Calculated properties

- ordered Nb4Mo0.5W0.5 [P-1, #2]: r²SCAN volume 17 A^3/atom
- Li2ZnSnSeTe3 [Cm]: GGA-PBEsol volume 29 A^3/atom
- CuY2ScN [P4/mmm]: GGA-PBEsol volume 19 A^3/atom
- Ca2Sn3O8 [C2/m], at 15 GPa: r²SCAN volume 13 A^3/atom
- ordered Mg0.8Zn0.2O [Immm, #71], at 8 GPa: rigid-ion Morse (force field) volume 9 A^3/atom
- Sn2Si7C [R3m, #160], +0.75% biaxial strain parallel to (0001): MACE-MPA-0 (machine-learned potential) volume 21 A^3/atom
- ordered Zr0.75Hf0.25Zn [P4/mmm, #123]: WC volume 18 A^3/atom
- CuPt-type In0.5Al0.5P, -1% biaxial strain parallel to (0001): GGA-PBEsol volume 22 A^3/atom
- Mg2Hg2Se3Te [R3m], +1% biaxial strain in the (11-20) plane: r²SCAN volume 30 A^3/atom
- TaCoNi2 [Fmmm]: PET-OMat-S (machine-learned potential) volume 12 A^3/atom
- LuCo2 [I41/amd, #141]: r²SCAN volume 15 A^3/atom [measured: LuCo2 (Fd-3m): volume = 15.06 Å³/atom (diffraction)]
- Ba3AlO5 [I4/mcm, #140]: MACE-MPA-0 (machine-learned potential) volume 18 A^3/atom
- Sc2NiSb [Amm2, #38]: LDA volume 19 A^3/atom
- B3N2P [C222, #21], at 6 GPa: GGA-PBEsol volume 8 A^3/atom
- Sn3S3Se2Te [R3, #146]: HSE06+D3(BJ) volume 24 A^3/atom
- NaTe [P63/mmc, #194]: PET-MAD-S 1.6 (machine-learned potential) volume 32 A^3/atom
- Ni2PtAu9 [C2/m, #12]: HSE06 (remark: doubtful) volume 17 A^3/atom
- Ca3BN3 [P4/mmm, #123]: HSE06 volume 15 A^3/atom [measured: volume = 14.78 Å³/atom (diffraction)]
- rock-salt cesium fluoride [Fm-3m, #225]: r²SCAN volume 27 A^3/atom [measured: volume = 27.11 Å³/atom (diffraction)]
- BaSrCa2P2O [I4mm, #107], -0.5% strain applied along the [001] axis: HISS volume 24 A^3/atom
- FeNi2Ge [Fm-3m, #225]: HSEsol volume 11 A^3/atom
- Ti2Cr [Cmcm, #63], at 8 GPa: PET-OMAD-S (machine-learned potential) volume 14 A^3/atom
- NiAs-type titanium monosulfide: AM05 volume 14 A^3/atom [measured: volume = 15.18 Å³/atom (diffraction)]
- ZrWCoSi2 [F222]: r²SCAN volume 15 A^3/atom
- Ta2Ru3 [Fmmm, #69]: HSE06 volume 16 A^3/atom
- VRhZn [P4/nmm, #129], -1% biaxial strain parallel to (001): r²SCAN+D3(BJ)-ATM volume 13 A^3/atom
- RbSr2TaO5 [Immm]: GGA-PBEsol volume 16 A^3/atom
- Ba2IrO3 [Immm, #71]: vdW-DF-cx volume 17 A^3/atom
- WRh2 [Cmcm, #63]: r²SCAN+rVV10 volume 14 A^3/atom
- YPdGa2 [R-3m, #166]: r²SCAN volume 19 A^3/atom
- Ba2TlTaO6 [Fm-3m, #225], -1.6% strain applied along the [001] axis: r²SCANh volume 15 A^3/atom
- AlInWO6 [P312, #149]: GGA-PBEsol volume 11 A^3/atom